| formula | symmetry | case | observed | functional | remark | result |
|---|---|---|---|---|---|---|
| SrIr2B2 | Fddd | - | - | rMS-RPBEl | - | calculated bandgap energy 0.00 eV |
| Cu2NiO2 | P-3m1 | - | - | EV93 | - | net magnetic moment μ 0.25 μ_B/atom |
| Fr6Te2SeS | P3 | - | - | r²SCAN | - | calculated density 5.606 g/cm³; avg. NN distance r_NN 3.433 angstrom; lattice parameter along the a axis 9.793 angstrom; cell length c 6.080 angstrom; average Se nearest-neighbor distance 2.273 angstrom; average S nearest-neighbor distance 2.273 angstrom |
| K2ThAu2Te4 | C2/m | - | - | MS0 | - | cell volume per atom 35.0 Å³ per atom |
| Ba2ZrGeO6 | P4/mmm | on the lattice of Ba2ZrSnO6 | - | GW (G0W0@PBEsol) | - | calculated bandgap energy 2.75 eV |
| SrMnCoP2 | I-4m2 | - | - | HSE | - | cell volume per atom 16.2 Å³ per atom |
| Pt2CuGa | Cmmm | - | - | rev-vdW-DF2 | - | density of states N(E) averaged over approximately E_F ± 0.2 eV 0.324 states/eV per atom; average Fermi velocity 7.270 10⁵ m/s |
| TiAl3-type VPt3 | - | biaxial ε_∥ = +2%, (100) plane | unstrained VPt3 (I4/mmm): saturation moment per atom 0.025 μB (4.2 K, high-field magnetization to 150 kOe) | HSE | - | net magnetic moment μ 0.33 μ_B/atom |
| AlN | F-43m | +0.75% uniaxial strain along [111] | - | MEAM (force field) | - | strain-induced change in total energy 0.474 meV atom⁻¹; stress along the uniaxial loading direction (positive for tension) 1.958 GPa |
| FrScTe2 | P63/mmc | - | - | SG4 | - | Debye characteristic temperature from elastic data 172.8 K |
| Ba3GeO | Imma | - | - | HSE | - | average electron effective mass 0.17 m0 |
| hcp In | P63/mmc | - | - | GGA-PBEsol | - | product of resistivity and electron mean free path in the ab plane 7.832 10⁻¹⁶ Ω m²; ρλ along the c-axis 6.452 10⁻¹⁶ Ω m² |
| LaRhP | P-6m2 | - | - | r²SCAN | - | electron-phonon resistivity at 300 K 71.8 μΩ cm |
| SrCuCl4 | I4/mcm | - | - | r²SCAN | not the ground state; without LO-TO splitting | ω_max(Γ) 290 cm-1 |
| FeSi-type RuSi | - | uniaxial strain ∥ [110]: +1%, transverse dimensions constant | - | HSE | - | lowest optical phonon frequency at Γ (imaginary shown as negative) 176.1 cm-1 |
| AgInSn | I4mm | - | - | HSE | - | calculated bandgap energy 0.00 eV |
| BaCaZnBi2 | Cmc21 | biaxial ε_∥ = +1%, (001) plane | - | r²SCAN | - | strain-induced change in total energy 1.783 meV atom⁻¹; mean in-plane stress (negative in compression) 0.852 GPa |
| Ba2SrPbTe2S2 | P2/m | - | - | AM05 | doubtful | average electron effective mass 0.48 m0 |
| Rb3KI4 | Cmmm | -3% biaxial strain in the (001) plane, other dimensions held | - | r²SCAN | without LO-TO splitting | ω_max(Γ) 118 cm-1 |
| ZrS3 | P21/m | uniaxial strain ∥ [100]: +2%, transverse dimensions constant | unstrained ZrS3 (ZrSe3 type, P21/m): optical gap 2.08 eV (single crystal, indirect exciton gap, E perpendicular to b, optical absorption) | revM11 | - | calculated bandgap energy 6.96 eV |
| SrBi2Ga2O7 | R32 | - | - | r²SCAN | - | formation enthalpy -1.91 eV/atom |
| MgPd5As | P4/mmm | - | - | r²SCAN | - | calculated density 9.514 g/cm³; avg. NN distance r_NN 2.581 angstrom; lattice parameter along the a axis 3.971 angstrom; cell length c 6.987 angstrom; avg. 1NN shell distance (Pd site) 2.778 angstrom |
| LaSc2InN | P4/mmm | - | - | r²SCAN | doubtful: the cell and its end members may not have kept one structure | Sc3InN–La3InN mixing energy (Pm-3m endmembers as reference) 166.6 meV atom⁻¹ |
| Ti2ZrC | P63/mmc | - | - | HSE | - | bulk elastic modulus 135 GPa |